Relaxed structures from a DFT study of B on Mo's site in MoTe2 (P63/mmc)

They can include metastable forms and reference structures, such as a clean host or a free molecule. Learned potentials proposed many of the starting structures, and made any amorphous part.

A periodic cell (BMo37Te76, charge -2, net moment 1 μB), relaxed in r2SCAN+rVV10:
114
Lattice="-12.3977 -9.2029 0 -14.1688 6.1353 0 -7.0844 0 -14.1809" pbc="T T T"
Te -17.541 -8.315 -12.525
Te -15.928 -5.148 -12.501
Te -19.482 -4.952 -12.524
Te -28.222 -2.109 -12.518
Te -21.243 -1.993 -12.495
Te -17.669 -1.983 -12.518
Te -26.53 1.002 -12.462
Te -15.866 0.997 -12.467
Te -17.627 4.023 -12.5
Te -26.505 -5.164 -12.433
Te -22.989 -5.174 -12.441
Te -24.732 -2.067 -12.446
Te -14.115 -2.052 -12.431
Te -10.556 -2.007 -12.408
Te -23.013 1.044 -12.444
Te -19.449 1.036 -12.436
Te -12.283 1.005 -12.413
Te -21.261 4.1 -12.448
Te -20.652 -7.869 -11.741
Mo -15.812 -7.241 -10.756
Mo -17.68 -4.001 -10.753
Mo -28.299 -4.117 -10.676
Mo -24.742 -4.113 -10.651
Mo -14.151 -4.134 -10.688
Mo -21.33 -3.988 -10.69
Mo -26.526 -1.057 -10.671
Mo -22.98 -0.994 -10.654
Mo -19.446 -1.042 -10.679
Mo -15.922 -1.027 -10.663
Mo -17.62 2.021 -10.663
Mo -21.238 2.055 -10.652
Mo -19.401 4.938 -10.693
Mo -12.344 -1.028 -10.621
Mo -24.797 2.041 -10.643
Mo -14.121 1.983 -10.641
Mo -8.814 -1.114 -10.535
Mo -10.654 2.069 -10.533
B -19.677 -7.306 -9.745
Te -17.736 -8.234 -9.045
Te -19.508 -5.164 -9.041
Te -15.98 -5.181 -8.967
Te -12.403 -5.149 -8.872
Te -28.303 -2.08 -8.873
Te -24.757 -2.051 -8.872
Te -17.692 -2.065 -8.868
Te -14.156 -2.095 -8.882
Te -21.222 -2.014 -8.851
Te -23.005 1.03 -8.853
Te -19.438 1.008 -8.892
Te -17.639 4.047 -8.852
Te -14.129 4.063 -8.876
Te -22.99 -5.074 -8.819
Te -10.632 -2.106 -8.793
Te -15.899 0.986 -8.845
Te -12.411 0.989 -8.786
Te -21.172 4.047 -8.818
Te -8.956 0.927 -8.618
Te -19.479 -7.158 -5.359
Te -15.943 -7.158 -5.364
Te -12.39 -7.152 -5.35
Te -21.254 -4.088 -5.352
Te -17.716 -4.093 -5.362
Te -14.171 -4.093 -5.351
Te -19.481 -1.021 -5.353
Te -15.939 -1.022 -5.353
Te -5.308 -1.023 -5.356
Te -17.712 2.047 -5.352
Te -15.935 5.114 -5.355
Te -24.797 -4.084 -5.346
Te -10.631 -4.094 -5.343
Te -23.026 -1.022 -5.343
Te -12.399 -1.026 -5.346
Te -8.853 -1.036 -5.343
Te -21.254 2.041 -5.349
Te -14.171 2.051 -5.347
Te -10.635 2.051 -5.343
Mo -14.167 -8.176 -3.565
Mo -19.481 -5.114 -3.558
Mo -15.946 -5.116 -3.559
Mo -21.251 -2.045 -3.551
Mo -17.71 -2.049 -3.559
Mo -14.173 -2.048 -3.551
Mo -7.074 -2.049 -3.551
Mo -19.48 1.024 -3.552
Mo -15.942 1.025 -3.554
Mo -8.852 1.021 -3.561
Mo -5.309 1.021 -3.557
Mo -17.707 4.094 -3.554
Mo -23.026 -5.108 -3.548
Mo -12.402 -5.112 -3.543
Mo -8.855 -5.113 -3.547
Mo -24.796 -2.044 -3.541
Mo -10.628 -2.05 -3.546
Mo -12.404 1.022 -3.55
Mo -14.17 4.094 -3.548
Te -15.934 -7.161 -1.761
Te -21.248 -4.093 -1.755
Te -17.711 -4.092 -1.757
Te -14.18 -4.092 -1.752
Te -19.477 -1.023 -1.758
Te -15.945 -1.021 -1.758
Te -12.401 -1.023 -1.752
Te -8.848 -1.023 -1.76
Te -5.307 -1.019 -1.753
Te -14.173 2.047 -1.75
Te -10.624 2.041 -1.759
Te -7.081 2.043 -1.761
Te -17.71 2.051 -1.754
Te -15.94 5.127 -1.755
Te -12.406 -7.159 -1.746
Te -24.797 -4.091 -1.745
Te -10.629 -4.091 -1.743
Te -7.081 -4.091 -1.749
Te -23.021 -1.024 -1.745

A periodic cell (BMo17Te36, charge -3), relaxed in r2SCAN+rVV10 with forces of up to 0.16 eV/Å left:
54
Lattice="10.6266 0 0 5.3133 9.2029 0 0 0 14.1809" pbc="T T T"
Te 1.917 0.94 1.631
Te 10.659 4.21 1.628
Te 5.477 1.003 1.651
Te 3.527 4.049 1.737
Te 7.105 4.052 1.714
Te 5.315 7.137 1.713
Te 8.95 7.181 1.663
Te 12.491 7.266 1.661
Te 9.369 1.282 2.364
Mo 3.695 1.904 3.439
Mo 8.837 5.17 3.441
Mo 12.375 5.258 3.436
Mo 7.143 8.066 3.444
Mo 5.342 5.096 3.486
Mo 10.707 8.199 3.497
Mo 7.014 2.058 3.616
Mo 14.185 8.059 3.621
B 10.392 1.869 4.357
Te 1.715 0.984 5.094
Te 10.601 4.004 5.101
Te 3.495 4.031 5.169
Te 7.112 4.136 5.303
Te 5.396 7.095 5.316
Te 8.904 7.152 5.273
Te 5.296 0.98 5.39
Te 12.381 7.112 5.383
Te 8.735 0.915 5.521
Te 3.535 2.043 8.826
Te 7.078 2.054 8.821
Te 10.642 2.056 8.825
Te 5.309 5.11 8.815
Te 8.867 5.121 8.832
Te 12.394 5.106 8.825
Te 7.087 8.182 8.822
Te 10.624 8.184 8.835
Te 14.177 8.17 8.816
Mo 1.78 1.02 10.635
Mo 5.314 1.038 10.627
Mo 8.867 1.029 10.599
Mo 3.549 4.093 10.621
Mo 7.087 4.104 10.619
Mo 10.635 4.101 10.641
Mo 5.326 7.153 10.621
Mo 8.851 7.169 10.633
Mo 12.41 7.156 10.621
Te 3.544 2.046 12.438
Te 7.101 2.048 12.408
Te 10.62 2.04 12.425
Te 5.317 5.111 12.437
Te 8.849 5.117 12.436
Te 12.403 5.117 12.435
Te 7.078 8.179 12.441
Te 10.637 8.185 12.421
Te 14.178 8.191 12.407

A periodic cell (BMo37Te76, charge -3), relaxed in r2SCAN+rVV10:
114
Lattice="-12.3977 -9.2029 0 -14.1688 6.1353 0 -7.0844 0 -14.1809" pbc="T T T"
Te -17.536 -8.302 -12.56
Te -19.48 -4.949 -12.554
Te -15.927 -5.131 -12.513
Te -28.253 -2.094 -12.519
Te -24.74 -2.066 -12.463
Te -21.246 -1.986 -12.514
Te -17.678 -1.996 -12.521
Te -26.544 1 -12.47
Te -15.88 1.005 -12.476
Te -23.021 1.051 -12.453
Te -17.629 4.034 -12.517
Te -26.511 -5.158 -12.44
Te -22.989 -5.18 -12.445
Te -14.128 -2.047 -12.435
Te -10.58 -2 -12.434
Te -19.45 1.043 -12.444
Te -12.303 1.003 -12.437
Te -21.272 4.113 -12.448
Te -20.711 -7.904 -11.8
Mo -15.806 -7.185 -10.749
Mo -28.311 -4.114 -10.684
Mo -24.744 -4.107 -10.664
Mo -14.167 -4.132 -10.691
Mo -21.317 -3.973 -10.714
Mo -17.645 -4.006 -10.746
Mo -26.527 -1.066 -10.68
Mo -22.985 -0.995 -10.668
Mo -19.458 -1.04 -10.691
Mo -15.938 -1.012 -10.671
Mo -24.809 2.049 -10.659
Mo -17.624 2.036 -10.67
Mo -21.241 2.059 -10.665
Mo -19.39 4.952 -10.715
Mo -12.357 -1.022 -10.63
Mo -14.132 1.983 -10.65
Mo -8.858 -1.12 -10.546
Mo -10.684 2.041 -10.545
B -19.715 -7.321 -9.811
Te -17.759 -8.204 -9.098
Te -19.501 -5.186 -9.091
Te -15.967 -5.157 -8.94
Te -12.407 -5.151 -8.889
Te -28.31 -2.069 -8.886
Te -24.758 -2.052 -8.881
Te -17.698 -2.061 -8.879
Te -14.171 -2.087 -8.894
Te -21.227 -2.013 -8.863
Te -23.012 1.037 -8.873
Te -19.444 1.016 -8.906
Te -15.913 0.997 -8.851
Te -17.648 4.061 -8.858
Te -14.131 4.071 -8.889
Te -22.98 -5.081 -8.849
Te -10.657 -2.111 -8.797
Te -12.43 0.989 -8.784
Te -21.177 4.068 -8.848
Te -8.971 0.92 -8.647
Te -19.479 -7.159 -5.372
Te -15.943 -7.157 -5.374
Te -12.388 -7.152 -5.358
Te -24.795 -4.086 -5.357
Te -21.254 -4.089 -5.361
Te -17.716 -4.094 -5.372
Te -14.17 -4.094 -5.36
Te -10.633 -4.095 -5.354
Te -23.026 -1.023 -5.355
Te -19.482 -1.021 -5.364
Te -15.938 -1.024 -5.362
Te -12.402 -1.028 -5.356
Te -8.854 -1.037 -5.358
Te -5.307 -1.02 -5.37
Te -21.253 2.041 -5.365
Te -17.712 2.048 -5.364
Te -14.173 2.053 -5.36
Te -10.636 2.051 -5.356
Te -15.934 5.115 -5.366
Mo -14.168 -8.176 -3.575
Mo -23.026 -5.108 -3.558
Mo -19.479 -5.113 -3.568
Mo -15.946 -5.115 -3.569
Mo -12.402 -5.11 -3.551
Mo -8.853 -5.111 -3.564
Mo -24.794 -2.047 -3.551
Mo -21.252 -2.044 -3.562
Mo -17.71 -2.05 -3.569
Mo -14.173 -2.049 -3.56
Mo -10.629 -2.049 -3.559
Mo -7.074 -2.048 -3.566
Mo -19.481 1.025 -3.565
Mo -15.942 1.026 -3.565
Mo -12.406 1.023 -3.564
Mo -8.852 1.02 -3.574
Mo -5.309 1.022 -3.568
Mo -17.707 4.096 -3.566
Mo -14.169 4.095 -3.559
Te -15.934 -7.162 -1.77
Te -12.404 -7.16 -1.756
Te -24.796 -4.092 -1.752
Te -21.246 -4.093 -1.764
Te -17.711 -4.092 -1.765
Te -14.18 -4.093 -1.757
Te -10.626 -4.092 -1.754
Te -7.08 -4.089 -1.763
Te -23.02 -1.022 -1.757
Te -19.477 -1.022 -1.77
Te -15.946 -1.02 -1.769
Te -12.401 -1.022 -1.763
Te -8.847 -1.025 -1.772
Te -5.308 -1.02 -1.765
Te -14.172 2.047 -1.761
Te -10.625 2.038 -1.773
Te -7.082 2.041 -1.772
Te -17.71 2.051 -1.767
Te -15.941 5.127 -1.765

A periodic cell (BMo17Te36, net moment 1 μB), relaxed in r2SCAN+rVV10:
54
Lattice="10.6266 0 0 5.3133 9.2029 0 0 0 14.1809" pbc="T T T"
Te 8.884 7.177 1.612
Te 1.883 0.878 1.659
Te 5.46 1.023 1.698
Te 3.498 4.066 1.68
Te 7.074 4.062 1.696
Te 10.558 4.261 1.656
Te 5.283 7.156 1.694
Te 12.469 7.282 1.703
Te 9.475 1.375 2.443
Mo 3.594 1.943 3.402
Mo 12.332 5.201 3.403
Mo 5.296 5.099 3.48
Mo 8.717 5.218 3.479
Mo 7.1 8.004 3.479
Mo 10.628 8.185 3.492
Mo 7.047 2.115 3.599
Mo 14.216 8.109 3.6
B 10.404 1.92 4.476
Te 1.698 0.957 5.162
Te 3.434 4.029 5.169
Te 10.534 4.064 5.166
Te 5.254 1.008 5.325
Te 7.029 4.133 5.338
Te 5.323 7.082 5.342
Te 12.352 7.113 5.323
Te 8.864 7.167 5.346
Te 8.708 0.931 5.556
Te 10.639 2.05 8.848
Te 3.543 2.047 8.862
Te 7.08 2.056 8.86
Te 5.305 5.107 8.864
Te 8.86 5.116 8.862
Te 12.401 5.11 8.862
Te 7.091 8.181 8.862
Te 10.635 8.181 8.866
Te 14.176 8.167 8.861
Mo 8.869 1.03 10.634
Mo 1.777 1.029 10.658
Mo 5.322 1.032 10.658
Mo 3.542 4.091 10.665
Mo 7.088 4.098 10.657
Mo 10.634 4.094 10.658
Mo 5.321 7.158 10.656
Mo 8.865 7.164 10.658
Mo 12.41 7.159 10.66
Te 7.103 2.043 12.443
Te 5.312 5.112 12.45
Te 8.857 5.112 12.445
Te 7.085 8.181 12.444
Te 10.637 8.187 12.446
Te 14.178 8.196 12.443
Te 3.545 2.039 12.457
Te 10.622 2.042 12.45
Te 12.394 5.116 12.459

A periodic cell (BMo17Te36, charge +1), relaxed in HSE06:
54
Lattice="10.6266 0 0 5.3133 9.2029 0 0 0 14.1809" pbc="T T T"
Te 8.69 0.919 1.556
Te 5.327 7.089 1.748
Te 8.861 7.166 1.717
Te 5.24 1 1.787
Te 7.037 4.133 1.751
Te 12.338 7.105 1.792
Te 1.696 0.946 1.969
Te 3.464 4.046 1.969
Te 10.524 4.068 1.968
B 10.39 1.91 2.61
Mo 7.036 2.123 3.484
Mo 14.216 8.094 3.484
Mo 5.36 5.135 3.613
Mo 8.668 5.275 3.618
Mo 7.125 7.936 3.616
Mo 10.594 8.167 3.597
Mo 3.602 1.944 3.698
Mo 12.34 5.206 3.7
Te 9.46 1.368 4.641
Te 1.897 0.846 5.4
Te 5.454 1.012 5.372
Te 7.092 4.049 5.395
Te 3.532 4.082 5.385
Te 10.535 4.292 5.403
Te 5.282 7.176 5.395
Te 12.453 7.282 5.368
Te 8.88 7.179 5.507
Te 3.544 2.04 8.835
Te 10.624 2.042 8.846
Te 5.314 5.113 8.84
Te 8.86 5.112 8.845
Te 12.395 5.115 8.834
Te 7.086 8.184 8.847
Te 10.639 8.188 8.847
Te 7.1 2.044 8.852
Te 14.176 8.192 8.852
Mo 1.777 1.031 10.612
Mo 5.321 1.034 10.612
Mo 8.869 1.03 10.632
Mo 3.545 4.092 10.602
Mo 7.09 4.099 10.611
Mo 10.636 4.094 10.611
Mo 5.323 7.159 10.612
Mo 8.866 7.164 10.609
Mo 12.41 7.159 10.611
Te 3.543 2.049 12.381
Te 7.081 2.055 12.384
Te 10.637 2.05 12.395
Te 5.308 5.108 12.379
Te 8.86 5.115 12.38
Te 12.403 5.11 12.381
Te 7.09 8.181 12.38
Te 10.634 8.182 12.378
Te 14.176 8.168 12.384

A periodic cell (BMo17Te36, charge +1), relaxed in HSE06 with forces of up to 0.14 eV/Å left:
54
Lattice="10.6266 0 0 5.3133 9.2029 0 0 0 14.1809" pbc="T T T"
Te 8.695 0.925 1.544
Te 8.877 7.174 1.739
Te 5.249 0.99 1.754
Te 7.04 4.141 1.771
Te 5.333 7.089 1.772
Te 12.335 7.116 1.757
Te 3.425 4.022 1.923
Te 1.695 0.968 1.957
Te 10.541 4.057 1.953
B 10.382 1.907 2.624
Mo 7.026 2.072 3.479
Mo 14.165 8.115 3.481
Mo 5.263 5.077 3.592
Mo 8.732 5.243 3.615
Mo 7.133 8.008 3.614
Mo 10.628 8.183 3.601
Mo 3.632 1.934 3.675
Mo 12.348 5.237 3.676
Te 9.469 1.377 4.659
Te 1.915 0.869 5.408
Te 5.462 1.01 5.401
Te 3.483 4.056 5.385
Te 7.056 4.072 5.353
Te 10.565 4.297 5.412
Te 5.283 7.133 5.352
Te 12.459 7.289 5.398
Te 8.899 7.185 5.485
Te 3.545 2.04 8.842
Te 5.317 5.114 8.845
Te 12.396 5.115 8.841
Te 7.102 2.045 8.858
Te 10.624 2.042 8.852
Te 8.858 5.113 8.852
Te 7.086 8.182 8.852
Te 10.637 8.187 8.854
Te 14.179 8.194 8.857
Mo 1.778 1.028 10.617
Mo 5.321 1.033 10.616
Mo 8.868 1.03 10.639
Mo 3.546 4.093 10.608
Mo 7.089 4.099 10.618
Mo 10.635 4.094 10.617
Mo 5.323 7.159 10.618
Mo 8.864 7.164 10.616
Mo 12.411 7.16 10.615
Te 3.545 2.049 12.386
Te 7.08 2.056 12.391
Te 10.639 2.051 12.399
Te 5.309 5.109 12.386
Te 8.86 5.116 12.388
Te 12.403 5.111 12.386
Te 7.091 8.181 12.389
Te 10.634 8.182 12.383
Te 14.176 8.168 12.39

A periodic cell (BMo17Te36, net moment 1 μB), relaxed in HSE06:
54
Lattice="10.6266 0 0 5.3133 9.2029 0 0 0 14.1809" pbc="T T T"
Te 8.692 0.923 1.541
Te 5.248 0.994 1.761
Te 7.05 4.138 1.776
Te 5.338 7.099 1.797
Te 12.321 7.11 1.759
Te 8.875 7.161 1.767
Te 3.438 4.033 1.94
Te 10.543 4.057 1.93
Te 1.684 0.97 1.959
B 10.381 1.918 2.607
Mo 7.027 2.084 3.476
Mo 14.142 8.115 3.473
Mo 5.299 5.083 3.603
Mo 8.756 5.214 3.619
Mo 7.149 8.029 3.619
Mo 10.632 8.193 3.598
Mo 3.623 1.936 3.673
Mo 12.328 5.214 3.67
Te 9.458 1.362 4.622
Te 5.269 7.164 5.34
Te 1.891 0.884 5.393
Te 5.456 1.016 5.39
Te 3.495 4.069 5.375
Te 7.079 4.061 5.356
Te 10.567 4.276 5.415
Te 12.446 7.273 5.385
Te 8.903 7.176 5.465
Te 3.545 2.04 8.844
Te 5.316 5.114 8.845
Te 12.396 5.115 8.844
Te 7.087 8.183 8.848
Te 7.1 2.043 8.86
Te 10.623 2.042 8.857
Te 8.861 5.113 8.85
Te 10.637 8.186 8.852
Te 14.176 8.193 8.861
Mo 1.779 1.027 10.62
Mo 5.321 1.031 10.62
Mo 8.866 1.029 10.643
Mo 3.547 4.092 10.613
Mo 7.091 4.099 10.619
Mo 10.635 4.096 10.621
Mo 5.324 7.16 10.62
Mo 8.864 7.165 10.617
Mo 12.409 7.16 10.62
Te 3.544 2.048 12.391
Te 10.639 2.05 12.401
Te 7.079 2.055 12.395
Te 5.311 5.109 12.389
Te 8.859 5.117 12.39
Te 12.404 5.111 12.391
Te 7.091 8.18 12.392
Te 10.631 8.182 12.388
Te 14.176 8.168 12.396

A periodic cell (BMo17Te36, charge -1, net moment 2 μB), relaxed in HSE06 with forces of up to 0.16 eV/Å left:
54
Lattice="10.6266 0 0 5.3133 9.2029 0 0 0 14.1809" pbc="T T T"
Te 5.39 1.047 1.634
Te 8.848 7.325 1.582
Te 1.855 0.952 1.708
Te 3.471 4.101 1.731
Te 10.541 4.344 1.681
Te 12.402 7.349 1.708
Te 7.082 4.063 1.829
Te 5.233 7.188 1.773
Te 9.391 1.416 2.434
Mo 3.623 1.962 3.441
Mo 12.312 5.295 3.427
Mo 8.806 5.419 3.445
Mo 5.242 5.132 3.502
Mo 7.113 8.069 3.493
Mo 10.566 8.28 3.502
Mo 6.893 1.951 3.624
Mo 14.086 8.163 3.627
B 10.316 1.967 4.443
Te 1.623 1.029 5.117
Te 10.505 4.109 5.116
Te 3.407 4.08 5.168
Te 7.097 4.143 5.218
Te 5.295 7.13 5.307
Te 12.282 7.171 5.342
Te 5.176 1.023 5.422
Te 8.833 7.243 5.374
Te 8.666 0.958 5.55
Te 3.537 2.05 8.87
Te 7.075 2.057 8.865
Te 10.633 2.056 8.859
Te 5.31 5.105 8.863
Te 8.857 5.118 8.869
Te 12.397 5.11 8.868
Te 7.083 8.183 8.865
Te 10.624 8.183 8.873
Te 14.171 8.169 8.86
Mo 1.772 1.03 10.64
Mo 5.315 1.033 10.642
Mo 8.862 1.028 10.616
Mo 3.545 4.094 10.646
Mo 7.087 4.1 10.641
Mo 10.629 4.1 10.645
Mo 5.317 7.154 10.635
Mo 8.856 7.166 10.642
Mo 12.405 7.16 10.637
Te 3.539 2.042 12.419
Te 7.099 2.043 12.403
Te 10.617 2.044 12.408
Te 5.314 5.112 12.42
Te 8.851 5.118 12.416
Te 12.397 5.118 12.417
Te 7.074 8.184 12.407
Te 10.634 8.183 12.405
Te 14.175 8.191 12.399

A periodic cell (BMo17Te36, charge -3), relaxed in HSE06:
54
Lattice="10.6266 0 0 5.3133 9.2029 0 0 0 14.1809" pbc="T T T"
Te 1.924 0.935 1.64
Te 10.659 4.216 1.636
Te 5.473 1.004 1.686
Te 7.102 4.051 1.738
Te 5.312 7.137 1.737
Te 8.947 7.178 1.695
Te 12.49 7.261 1.695
Te 3.531 4.051 1.756
Te 9.371 1.283 2.385
Mo 3.681 1.917 3.439
Mo 8.835 5.158 3.441
Mo 12.378 5.239 3.436
Mo 7.136 8.072 3.443
Mo 5.344 5.096 3.489
Mo 10.705 8.197 3.497
Mo 7.025 2.062 3.618
Mo 14.19 8.065 3.623
B 10.396 1.871 4.353
Te 1.708 0.986 5.075
Te 10.599 3.996 5.081
Te 3.499 4.034 5.155
Te 8.9 7.149 5.242
Te 7.111 4.136 5.281
Te 5.396 7.097 5.29
Te 12.379 7.108 5.347
Te 5.293 0.982 5.354
Te 8.745 0.921 5.501
Te 3.537 2.044 8.849
Te 7.079 2.055 8.845
Te 10.642 2.055 8.848
Te 5.311 5.111 8.842
Te 12.395 5.108 8.848
Te 7.088 8.184 8.847
Te 14.176 8.171 8.843
Te 8.865 5.12 8.855
Te 10.624 8.183 8.857
Mo 1.779 1.021 10.635
Mo 5.316 1.035 10.626
Mo 8.866 1.03 10.602
Mo 3.547 4.094 10.622
Mo 7.087 4.102 10.621
Mo 10.635 4.1 10.639
Mo 5.326 7.155 10.622
Mo 8.853 7.168 10.632
Mo 12.407 7.157 10.622
Te 3.546 2.047 12.413
Te 7.1 2.047 12.388
Te 10.621 2.041 12.404
Te 5.317 5.111 12.409
Te 8.851 5.117 12.411
Te 12.404 5.118 12.412
Te 7.081 8.179 12.416
Te 10.635 8.184 12.399
Te 14.178 8.191 12.386

A periodic cell (BMo17Te36, charge -2, net moment 1 μB), relaxed in HSE06 with forces of up to 0.13 eV/Å left:
54
Lattice="10.6266 0 0 5.3133 9.2029 0 0 0 14.1809" pbc="T T T"
Te 1.942 0.94 1.643
Te 5.479 0.975 1.64
Te 10.671 4.231 1.645
Te 8.973 7.199 1.599
Te 12.471 7.283 1.649
Te 3.511 4.04 1.766
Te 7.121 4.014 1.772
Te 5.295 7.16 1.768
Te 9.372 1.281 2.375
Mo 3.726 1.856 3.433
Mo 8.864 5.257 3.426
Mo 12.353 5.309 3.431
Mo 7.228 8.058 3.427
Mo 5.334 5.083 3.479
Mo 10.69 8.188 3.496
Mo 6.993 1.959 3.623
Mo 14.096 8.086 3.626
B 10.388 1.875 4.359
Te 1.702 0.98 5.07
Te 3.472 4.017 5.116
Te 10.588 4.003 5.075
Te 7.127 4.118 5.241
Te 5.392 7.112 5.248
Te 8.91 7.16 5.308
Te 5.278 0.946 5.405
Te 12.344 7.115 5.398
Te 8.745 0.918 5.515
Te 3.541 2.048 8.838
Te 7.083 2.058 8.833
Te 10.643 2.056 8.837
Te 5.315 5.113 8.832
Te 8.866 5.12 8.841
Te 12.4 5.111 8.839
Te 7.093 8.186 8.839
Te 10.627 8.184 8.844
Te 14.179 8.174 8.832
Mo 1.784 1.028 10.62
Mo 5.32 1.035 10.61
Mo 8.868 1.031 10.59
Mo 3.552 4.096 10.611
Mo 7.092 4.104 10.609
Mo 10.636 4.102 10.622
Mo 5.327 7.159 10.609
Mo 8.861 7.165 10.618
Mo 12.41 7.163 10.608
Te 3.55 2.049 12.395
Te 7.101 2.049 12.372
Te 10.625 2.044 12.385
Te 5.319 5.115 12.392
Te 8.856 5.115 12.394
Te 12.407 5.119 12.393
Te 7.085 8.181 12.394
Te 10.638 8.186 12.38
Te 14.18 8.192 12.372

A periodic cell (BMo17Te36, charge -1), relaxed in HSE06:
54
Lattice="10.6266 0 0 5.3133 9.2029 0 0 0 14.1809" pbc="T T T"
Te 1.846 0.932 1.696
Te 5.439 1.081 1.707
Te 3.424 4.097 1.709
Te 7.011 4.125 1.728
Te 10.523 4.314 1.687
Te 5.243 7.18 1.723
Te 8.842 7.225 1.675
Te 12.444 7.348 1.709
Te 9.458 1.443 2.477
Mo 3.57 1.957 3.405
Mo 12.266 5.283 3.403
Mo 5.211 5.124 3.481
Mo 8.692 5.221 3.487
Mo 7.026 8.084 3.489
Mo 10.625 8.255 3.48
Mo 7.023 2.164 3.596
Mo 14.185 8.172 3.595
B 10.393 1.98 4.471
Te 3.355 4.058 5.133
Te 1.668 0.999 5.151
Te 10.495 4.117 5.154
Te 5.242 1.053 5.306
Te 6.975 4.194 5.302
Te 5.282 7.114 5.308
Te 8.832 7.219 5.277
Te 12.326 7.186 5.3
Te 8.696 0.994 5.53
Te 3.539 2.046 8.876
Te 7.074 2.057 8.873
Te 10.635 2.053 8.865
Te 5.299 5.107 8.878
Te 8.853 5.118 8.874
Te 12.395 5.112 8.875
Te 7.085 8.179 8.874
Te 10.625 8.185 8.879
Te 14.171 8.172 8.869
Mo 1.774 1.026 10.648
Mo 8.862 1.031 10.624
Mo 7.083 4.1 10.647
Mo 10.626 4.097 10.648
Mo 5.316 7.158 10.646
Mo 12.403 7.163 10.647
Mo 5.315 1.033 10.651
Mo 3.536 4.09 10.655
Mo 8.858 7.164 10.65
Te 3.539 2.038 12.429
Te 7.099 2.046 12.411
Te 10.618 2.042 12.415
Te 5.306 5.112 12.422
Te 8.851 5.114 12.419
Te 12.389 5.119 12.426
Te 7.08 8.182 12.42
Te 10.632 8.185 12.419
Te 14.173 8.194 12.408

A periodic cell (BMo17Te36, charge +1, net moment 2 μB), relaxed in HSE06 with forces of up to 0.12 eV/Å left:
54
Lattice="10.6266 0 0 5.3133 9.2029 0 0 0 14.1809" pbc="T T T"
Te 5.195 1.008 1.707
Te 3.594 4.103 1.744
Te 7.069 4.086 1.726
Te 10.619 4.179 1.692
Te 12.335 7.127 1.683
Te 8.832 7.238 1.742
Te 5.333 7.168 1.779
Te 1.556 1.133 1.998
Te 8.87 1.041 2.141
Mo 6.832 2.075 3.542
B 11.91 2.797 3.537
Mo 5.349 5.13 3.541
Mo 12.44 5.12 3.502
Mo 8.836 5.157 3.46
Mo 10.634 8.191 3.54
Mo 3.565 2.083 3.58
Mo 14.071 7.941 3.55
Mo 7.109 8.137 3.62
Te 8.871 1.014 4.968
Te 10.617 3.862 5.088
Te 3.576 4.136 5.338
Te 7.108 4.102 5.303
Te 8.911 7.101 5.338
Te 1.826 0.97 5.382
Te 5.242 0.992 5.402
Te 5.306 7.139 5.361
Te 12.319 7.069 5.377
Te 3.516 2.036 8.86
Te 7.063 2.029 8.86
Te 10.593 2.029 8.861
Te 5.293 5.098 8.866
Te 8.834 5.094 8.867
Te 12.371 5.092 8.862
Te 7.059 8.166 8.858
Te 10.604 8.168 8.869
Te 14.142 8.171 8.856
Mo 1.747 1.016 10.626
Mo 5.293 1.02 10.632
Mo 8.832 1.01 10.631
Mo 3.521 4.079 10.632
Mo 7.069 4.074 10.634
Mo 10.607 4.075 10.637
Mo 8.834 7.147 10.632
Mo 12.383 7.144 10.631
Mo 5.291 7.154 10.629
Te 3.511 2.032 12.402
Te 7.064 2.025 12.407
Te 10.596 2.024 12.402
Te 5.291 5.101 12.397
Te 8.831 5.097 12.406
Te 12.377 5.095 12.403
Te 7.057 8.171 12.396
Te 10.605 8.167 12.395
Te 14.145 8.169 12.403

A periodic cell (BMo17Te36, net moment 3 μB), relaxed in HSE06 with forces of up to 0.27 eV/Å left:
54
Lattice="10.6266 0 0 5.3133 9.2029 0 0 0 14.1809" pbc="T T T"
Te 1.848 0.905 1.674
Te 5.38 1.008 1.744
Te 5.298 7.065 1.717
Te 8.899 7.127 1.748
Te 3.491 4.098 1.781
Te 7.102 4.077 1.834
Te 10.618 4.178 1.84
Te 12.441 7.254 1.764
Te 9.097 1.232 2.034
B 10.815 0.53 3.305
Mo 3.59 2 3.492
Mo 12.376 5.222 3.542
Mo 7.068 8.076 3.484
Mo 7.034 2.025 3.633
Mo 5.291 5.081 3.555
Mo 8.811 5.182 3.609
Mo 10.633 8.2 3.554
Mo 14.247 8.158 3.569
Te 1.506 1.139 5.026
Te 3.475 4.06 5.279
Te 10.588 4.193 5.319
Te 5.343 7.105 5.346
Te 8.827 7.237 5.349
Te 5.238 1.011 5.371
Te 8.77 0.993 5.439
Te 7.065 4.102 5.364
Te 12.417 7.221 5.357
Te 3.527 2.055 8.868
Te 7.079 2.056 8.859
Te 10.626 2.061 8.864
Te 5.303 5.121 8.869
Te 8.851 5.13 8.86
Te 12.393 5.128 8.861
Te 7.076 8.197 8.865
Te 10.621 8.196 8.87
Te 14.171 8.192 8.864
Mo 1.767 1.036 10.643
Mo 5.311 1.045 10.636
Mo 8.856 1.041 10.629
Mo 3.533 4.105 10.638
Mo 7.087 4.104 10.631
Mo 10.626 4.113 10.633
Mo 5.314 7.172 10.638
Mo 8.85 7.175 10.636
Mo 12.402 7.175 10.635
Te 3.534 2.057 12.411
Te 7.087 2.057 12.404
Te 10.618 2.063 12.404
Te 5.309 5.118 12.403
Te 8.85 5.123 12.404
Te 12.389 5.129 12.411
Te 7.078 8.187 12.411
Te 10.624 8.194 12.402
Te 14.167 8.199 12.407
